Computed values

1. Nb6PtAu in Pm-3, cubic, -2.4% equibiaxial strain in (001): rSCAN density of states within about 0.2 eV of the Fermi level 1.137 states/eV per atom
2. ScTa in P4/mmm, tetragonal: GGA-PBEsol density of states within about 0.2 eV of the Fermi level 1.188 states/eV per atom
3. PtSi in Pmmn: MS2 density of states within about 0.2 eV of the Fermi level 0.131 states/eV per atom
4. WTiSSe3 in P3m1, +1% biaxial strain in the (0001) plane: r²SCAN+rVV10 density of states within about 0.2 eV of the Fermi level 0.156 states/eV per atom
5. CrTaS2Se2 in P3m1: optB88-vdW density of states within about 0.2 eV of the Fermi level 0.552 states/eV per atom
6. Sc3IrC4 in Immm: GGA-PBEsol density of states within about 0.2 eV of the Fermi level 0.328 states/eV per atom
7. Cd3Zn2O5 in I4/mmm: GGA-PBEsol (remark: doubtful) density of states within about 0.2 eV of the Fermi level 0.033 states/eV per atom
8. HfZr3WC5 in R3m, -3% uniaxial strain along [11-20]: GGA-PBEsol density of states within about 0.2 eV of the Fermi level 0.231 states/eV per atom, energy relative to the unstrained cell 15.81 meV/atom, uniaxial stress, positive in tension -14.21 GPa
9. B2NP in P-3m1, at 2 GPa: LDA density of states within about 0.2 eV of the Fermi level 0.096 states/eV per atom
10. delafossite PdCoO2, under 12 GPa pressure: GGA-PBE density of states within about 0.2 eV of the Fermi level 0.164 states/eV per atom, mean Fermi velocity 5.108 10⁵ m/s
11. YZrPt4 in F-43m, cubic, under 5 GPa pressure: GGA-PBEsol density of states within about 0.2 eV of the Fermi level 0.593 states/eV per atom
12. RuCoAl2 in P4/mmm, tetragonal, in the unit cell of RuRhAl2: GGA-PBEsol density of states within about 0.2 eV of the Fermi level 0.620 states/eV per atom, mean Fermi velocity 3.946 10⁵ m/s, largest spin moment on one atom 0.000 μB
13. TaVS5 in I4mm, at 4 GPa: GGA-PBE density of states within about 0.2 eV of the Fermi level 0.524 states/eV per atom
14. half-Heusler MgAuSn: MS2 density of states within about 0.2 eV of the Fermi level 0.335 states/eV per atom, mean Fermi velocity 10.30 10⁵ m/s
15. 2H-Ag, -1.5% equibiaxial strain in (0001): LDA density of states within about 0.2 eV of the Fermi level 0.289 states/eV per atom, mean Fermi velocity 13.36 10⁵ m/s
16. Mg2Bi in P6/mmm, hexagonal: GGA-PBEsol (remark: doubtful) density of states within about 0.2 eV of the Fermi level 0.516 states/eV per atom
17. Co2NiSi6 in P-3m1, -1.2% biaxial strain in the (0001) plane: GGA-PBE density of states within about 0.2 eV of the Fermi level 0.245 states/eV per atom, mean in-plane stress, positive in tension -3.965 GPa
18. NbWO5 in I4mm, at 6 GPa: GGA-PBEsol density of states within about 0.2 eV of the Fermi level 0.258 states/eV per atom
19. TaFeGe in P-62m, hexagonal: r²SCAN density of states within about 0.2 eV of the Fermi level 0.655 states/eV per atom, spin polarisation near the Fermi level -17.64 %, largest spin moment on one atom 2.051 μB
20. MoSnS4, sheet, in the unit cell of VSnS4: BLYP density of states within about 0.2 eV of the Fermi level 0.395 states/eV per atom
21. delta-NbN, in the unit cell of ZrN: r²SCAN density of states within about 0.2 eV of the Fermi level 0.535 states/eV per atom, mean Fermi velocity 7.607 10⁵ m/s, shear modulus (Hill average) 85.93 GPa, Young's modulus (Hill average) 226.5 GPa, elastic constant C11 397.5 GPa, elastic constant C12 111.9 GPa; vs measured: unstrained NbN (Fm-3m): shear modulus = 165 GPa (Voigt average of elastic constants measured by neutron scattering), C11 = 608 GPa (295 K, neutron scattering), C12 = 134 GPa (295 K, neutron scattering); unstrained NbN (cubic, Fm-3m): Young's modulus = 360 GPa (298 K)
22. TiMoSSe3 in P3m1, trigonal, in the unit cell of WMoSSe3: LDA density of states within about 0.2 eV of the Fermi level 0.249 states/eV per atom
23. MgY2NiCd in Cmmm, orthorhombic, in the unit cell of MgY2NiCu: optB86b-vdW density of states within about 0.2 eV of the Fermi level 0.904 states/eV per atom
24. Fe3Pd2 in Fmmm, orthorhombic, in the unit cell of Fe3Co2: TPSS density of states within about 0.2 eV of the Fermi level 0.890 states/eV per atom, spin polarisation near the Fermi level 6.58 %, largest spin moment on one atom 2.344 μB
25. Sr2ZrRuO6 in C2/m, -2.4% uniaxial strain along [001], other dimensions held: GGA-PBE density of states within about 0.2 eV of the Fermi level 0.265 states/eV per atom, spin polarisation near the Fermi level -98.38 %, largest spin moment on one atom 1.404 μB, uniaxial stress, positive in tension -7.258 GPa
26. Hf2N in P42/mnm: GGA-PBE density of states within about 0.2 eV of the Fermi level 0.425 states/eV per atom
27. TaNb3CN3 in Pmm2, orthorhombic, ε = +1% along [001], all other strain components zero: GGA-PBE density of states within about 0.2 eV of the Fermi level 0.378 states/eV per atom, energy relative to the unstrained cell 1.876 meV/atom, uniaxial stress, positive in tension 5.228 GPa
28. Ta3Al2C3Si2 in R3m, rhombohedral, +0.75% equibiaxial strain in (10-10): LDA density of states within about 0.2 eV of the Fermi level 0.231 states/eV per atom
29. HfWSiPd in Pmmm, at 10 GPa: AM05 density of states within about 0.2 eV of the Fermi level 0.538 states/eV per atom
30. Cr3MnAs4 in P2/m, monoclinic: GGA-PBEsol density of states within about 0.2 eV of the Fermi level 0.649 states/eV per atom, spin polarisation near the Fermi level 9.63 %, largest spin moment on one atom 2.515 μB
31. HfSeTe in P-6m2, -1% biaxial strain in the (0001) plane: LDA (remark: doubtful) density of states within about 0.2 eV of the Fermi level 0.375 states/eV per atom
32. LaAgO3 in R-3c, started as R-3c: revPBE (remark: doubtful) density of states within about 0.2 eV of the Fermi level 0.251 states/eV per atom